Calculated properties

According to Boltzmann equation in r²SCAN, ScRh(BO₃)₂ (space group R3̄) (temperature: 300) has a direction-averaged lattice contribution to the thermal conductivity at 300 K from Boltzmann transport theory at the r2SCAN level of 26.06 W/mK, a smallest principal value of the lattice thermal conductivity tensor at 300 K from the Boltzmann transport equation with r²SCAN of 20.03 W/mK, a κL,max/κL,min at 300 K (r2SCAN, BTE) of 1.45, a mean fractional phonon linewidth at T = 300 K from r²SCAN Boltzmann transport calculations of 0.81 % and an off-diagonal share of the lattice thermal conductivity at 300 K from r2SCAN Boltzmann transport of 1.05 %.

At the Boltzmann equation in r²SCAN level, Be2SiO4 (space group I-42d) (temperature: 300, grain: 20) shows a direction-averaged lattice contribution to the thermal conductivity at 300 K from Boltzmann transport theory at the r2SCAN level of 85.19 W/mK, a smallest principal value of the lattice thermal conductivity tensor at 300 K from the Boltzmann transport equation with r²SCAN of 84.32 W/mK, a κL,max/κL,min at 300 K (r2SCAN, BTE) of 1.02, a mean fractional phonon linewidth at T = 300 K from r²SCAN Boltzmann transport calculations of 0.30 %, an off-diagonal share of the lattice thermal conductivity at 300 K from r2SCAN Boltzmann transport of 1.00 % and a direction-averaged κL (r2SCAN, 300 K, 20 nm grains) of 18.1 W/mK.

At the Boltzmann equation in r²SCAN+rVV10 level, hexagonal ZnS (temperature: 300) shows a direction-averaged lattice contribution to the thermal conductivity at 300 K from Boltzmann transport theory at the r2SCAN level of 38.55 W/mK, a minimum over directions of the lattice thermal conductivity (LTC) at 300 K using r²SCAN with a dispersion correction of 38.2 W/mK, a κL,max/κL,min at 300 K (r2SCAN, BTE) of 1.03, a mean fractional phonon linewidth at T = 300 K from r²SCAN Boltzmann transport calculations of 1.64 % and an off-diagonal share of the lattice thermal conductivity at 300 K from r2SCAN Boltzmann transport of 0.18 %. In the lab, ZnS (cubic, F-43m) shows a thermal conductivity of 0.27 W/(cm K) (300 K).

According to Boltzmann equation in r²SCAN, Cs2Ni2W3O12 (space group P213) (temperature: 300) (remark: without scattering by spins) has a direction-averaged lattice contribution to the thermal conductivity at 300 K from Boltzmann transport theory at the r2SCAN level of 0.86 W/mK, a smallest principal value of the lattice thermal conductivity tensor at 300 K from the Boltzmann transport equation with r²SCAN of 0.86 W/mK and a κL,max/κL,min at 300 K (r2SCAN, BTE) of 1.00.

At the Boltzmann equation in r²SCAN+rVV10 level, ScSeBr (space group Pmmn) (temperature: 300) shows a direction-averaged lattice contribution to the thermal conductivity at 300 K from Boltzmann transport theory at the r2SCAN level of 4.94 W/mK, a smallest principal value of the lattice thermal conductivity tensor at 300 K from the Boltzmann transport equation with r²SCAN of 0.72 W/mK, a lattice thermal conductivity anisotropy κ_max/κ_min at 300 K (dispersion-corrected r2SCAN) of 11.5, a mean phonon Γ/ω (r2SCAN+vdW, 300 K) of 1.7 % and an off-diagonal share of the lattice thermal conductivity at 300 K from r2SCAN Boltzmann transport of 2.08 %.

At the Boltzmann equation in r²SCAN+rVV10 level, MgBeTe₂ (space group I4̄2d) (temperature: 300) shows a direction-averaged lattice contribution to the thermal conductivity at 300 K from Boltzmann transport theory at the r2SCAN level of 15.39 W/mK, a minimum over directions of the lattice thermal conductivity (LTC) at 300 K using r²SCAN with a dispersion correction of 14.2 W/mK, a κL,max/κL,min at 300 K (r2SCAN, BTE) of 1.13, a mean fractional phonon linewidth at T = 300 K from r²SCAN Boltzmann transport calculations of 0.48 % and an off-diagonal share of the lattice thermal conductivity at 300 K from r2SCAN Boltzmann transport of 0.73 %.

According to Boltzmann equation in r²SCAN+rVV10, HfGeTe₄ (space group Pm) (temperature: 300) has a direction-averaged lattice contribution to the thermal conductivity at 300 K from Boltzmann transport theory at the r2SCAN level of 2.65 W/mK, a mean phonon Γ/ω (r2SCAN+vdW, 300 K) of 1.3 % and an off-diagonal share of the lattice thermal conductivity at 300 K from r2SCAN Boltzmann transport of 2.74 %.

At the Boltzmann equation in r²SCAN+rVV10 level, BiScSe3 (space group R3m) (temperature: 300) shows a direction-averaged lattice contribution to the thermal conductivity at 300 K from Boltzmann transport theory at the r2SCAN level of 3.17 W/mK, a minimum over directions of the lattice thermal conductivity (LTC) at 300 K using r²SCAN with a dispersion correction of 1.23 W/mK, a κL,max/κL,min at 300 K (r2SCAN, BTE) of 3.37, a mean phonon Γ/ω (r2SCAN+vdW, 300 K) of 2.2 % and an off-diagonal share of the lattice thermal conductivity at 300 K from r2SCAN Boltzmann transport of 2.54 %.

At the Boltzmann equation in r²SCAN level, LaMg₂NbN₄ (space group P3₁21) (temperature: 300) shows a direction-averaged lattice contribution to the thermal conductivity at 300 K from Boltzmann transport theory at the r2SCAN level of 2.61 W/mK, a smallest principal value of the lattice thermal conductivity tensor at 300 K from the Boltzmann transport equation with r²SCAN of 2.45 W/mK, a κL,max/κL,min at 300 K (r2SCAN, BTE) of 1.20, a mode-averaged phonon linewidth normalized by frequency at 300 K with the r2SCAN meta-GGA of 2.5 % and an off-diagonal share of the lattice thermal conductivity at 300 K from r2SCAN Boltzmann transport of 19.98 %.

At the Boltzmann equation in r²SCAN level, NbSiO₄ (space group I4₁/amd) (temperature: 300) (remark: without scattering by spins) shows a direction-averaged lattice contribution to the thermal conductivity at 300 K from Boltzmann transport theory at the r2SCAN level of 21.20 W/mK, a lattice thermal conductivity along the least conductive direction at 300 K (r2SCAN) of 17.8 W/mK and a κL,max/κL,min at 300 K (r2SCAN, BTE) of 1.56.

At the Boltzmann equation in r²SCAN level, β-Y2Si2O7 (space group C2/m) (temperature: 300) shows a direction-averaged lattice contribution to the thermal conductivity at 300 K from Boltzmann transport theory at the r2SCAN level of 8.52 W/mK, a lattice thermal conductivity along the least conductive direction at 300 K (r2SCAN) of 6.32 W/mK, a ratio of the largest to the smallest principal lattice thermal conductivity at 300 K calculated with r2SCAN of 1.7, a mode-averaged phonon linewidth normalized by frequency at 300 K with the r2SCAN meta-GGA of 1.7 % and an off-diagonal share of the lattice thermal conductivity at 300 K from r2SCAN Boltzmann transport of 3.40 %. Experiment gives it a thermal conductivity of 5.4 W/(m K) (295 K).

At the Boltzmann equation in r²SCAN level, Be3CoS4 (space group I-42m) (temperature: 300) (remark: without scattering by spins) shows a direction-averaged lattice contribution to the thermal conductivity at 300 K from Boltzmann transport theory at the r2SCAN level of 47.63 W/mK, a lattice thermal conductivity along the least conductive direction at 300 K (r2SCAN) of 44.6 W/mK and a κL,max/κL,min at 300 K (r2SCAN, BTE) of 1.10.

At the Boltzmann equation in r²SCAN level, Ca₇Pb₆La₂Ge₆Si₃O₃₄ (space group P6̄) (temperature: 300) shows a direction-averaged lattice contribution to the thermal conductivity at 300 K from Boltzmann transport theory at the r2SCAN level of 1.06 W/mK, a smallest principal value of the lattice thermal conductivity tensor at 300 K from the Boltzmann transport equation with r²SCAN of 0.97 W/mK, a κL,max/κL,min at 300 K (r2SCAN, BTE) of 1.30, a mode-averaged phonon linewidth normalized by frequency at 300 K with the r2SCAN meta-GGA of 3.6 % and an off-diagonal share of the lattice thermal conductivity at 300 K from r2SCAN Boltzmann transport of 39.63 %.

According to Boltzmann equation in r²SCAN, half-Heusler TaFeSb (space group F4̄3m) (temperature: 300) has a direction-averaged lattice contribution to the thermal conductivity at 300 K from Boltzmann transport theory at the r2SCAN level of 31.02 W/mK, a smallest principal value of the lattice thermal conductivity tensor at 300 K from the Boltzmann transport equation with r²SCAN of 31.02 W/mK, a κL,max/κL,min at 300 K (r2SCAN, BTE) of 1.00, a mean fractional phonon linewidth at T = 300 K from r²SCAN Boltzmann transport calculations of 0.40 % and an off-diagonal share of the lattice thermal conductivity at 300 K from r2SCAN Boltzmann transport of 0.00 %. In the lab, TaFeSb (F-43m) shows a thermal conductivity of 8.8 W/(m K) (polycrystal, 295 K, laser flash).

At the Boltzmann equation in r²SCAN level, CuV₃O₈ (space group P1̄) (temperature: 300) shows a direction-averaged lattice contribution to the thermal conductivity at 300 K from Boltzmann transport theory at the r2SCAN level of 3.42 W/mK, a smallest principal value of the lattice thermal conductivity tensor at 300 K from the Boltzmann transport equation with r²SCAN of 2.24 W/mK, a κL,max/κL,min at 300 K (r2SCAN, BTE) of 2.54, a mean fractional phonon linewidth at T = 300 K from r²SCAN Boltzmann transport calculations of 2.51 % and an off-diagonal share of the lattice thermal conductivity at 300 K from r2SCAN Boltzmann transport of 13.58 %.

According to Boltzmann equation in r²SCAN, Zn₂Ga₂O₅ (space group Imm2) (temperature: 300) has a direction-averaged lattice contribution to the thermal conductivity at 300 K from Boltzmann transport theory at the r2SCAN level of 16.86 W/mK, a lattice thermal conductivity along the least conductive direction at 300 K (r2SCAN) of 8.21 W/mK, a ratio of the largest to the smallest principal lattice thermal conductivity at 300 K calculated with r2SCAN of 3.7, a mode-averaged phonon linewidth normalized by frequency at 300 K with the r2SCAN meta-GGA of 1.2 % and an off-diagonal share of the lattice thermal conductivity at 300 K from r2SCAN Boltzmann transport of 1.15 %.